DFT results

Within optB88-vdW, InGa$_2$Al$_2$As$_5$ (indium gallium aluminum arsenide) (I$\bar{4}$m2, No. 119) (+3% [110] uniaxial strain, lateral dimensions fixed) is found to have a theoretical smallest direct gap of 0.288 eV. LuCuS$_2$ (lutetium copper sulfide) (P3m1, No. 156) was studied in HSE, where its density equals 6.313 g/cm³, its mean distance to the nearest neighbour equals 2.404 Å, its lattice constant a equals 3.869 Å, its lattice constant c equals 6.139 Å and its mean distance from the Lu site to its 6 nearest neighbours equals 2.692 Å. Within TASK, Mo$_5$Ru$_3$ intermetallic (P4/mmm, No. 123) (keeping the Ta$_5$Ru$_3$ lattice) is found to have a theoretical band gap of 0.00 eV. HfTiO$_4$ (hafnium titanium oxide) (P2$_1$/m, No. 11) was studied in GGA-PBEsol, where its volume equals 18.4 Å³/atom. Within r²SCAN, Pd$_2$PtSn intermetallic (P4/mmm, No. 123) is found to have a density of states within about 0.4 eV of the Fermi level of 0.327 states/eV per atom, a highest zone-centre vibration of the computed cell of 204.3 cm⁻¹ and an energy of mixing from Pt3Sn and Pd3Sn in the Pm-3m structure of -16.31 meV/atom. YGaAl$_3$N$_5$ (yttrium gallium aluminum nitride) (Imm2, No. 44) (+1.5% biaxial strain parallel to (100)) was studied in r²SCAN, where its volume equals 12.2 Å³/atom. Sn4GeSi3 (R3m) (+2.25% shear strain between [1-100] and [0001]) was studied in GGA-PBEsol (remark: doubtful), where its density of states within about 0.2 eV of the Fermi level equals 0.223 states/eV per atom. As measured, MnCo2Ge (L21 Heusler, Fm-3m) at ambient pressure has a band gap of 0 eV (metallic, no gap). L21 MnCo$_2$Ge (external pressure of 2.5 GPa) was studied in HISS, where its theoretical band gap equals 0.00 eV. Cd$_3$Hg$_3$Se$_2$TeS$_3$ (Cm, No. 8) was studied in r²SCAN, where its energy of mixing from Cd3Hg3Se2Te4 and Cd3Hg3Se2S4 in the Cm structure equals 17.88 meV/atom. Within r²SCAN, LiCaCoH$_6$ (lithium calcium cobalt hydride) (F$\bar{4}$3m, No. 216) (+1% biaxial strain parallel to (110)) (remark: without LO-TO splitting) is found to have a top optical phonon of 1900 cm-1. GeSc$_2$STe$_3$ (R3m, No. 160) (+0.5% biaxial strain parallel to (0001)) was studied in r²SCAN+rVV10, where its strain normal to the (0001) plane equals -0.286 %. InSn intermetallic (Pm$\bar{3}$m, No. 221) was studied in HSE03, where its mean Fermi velocity equals 14.91 10⁵ m/s.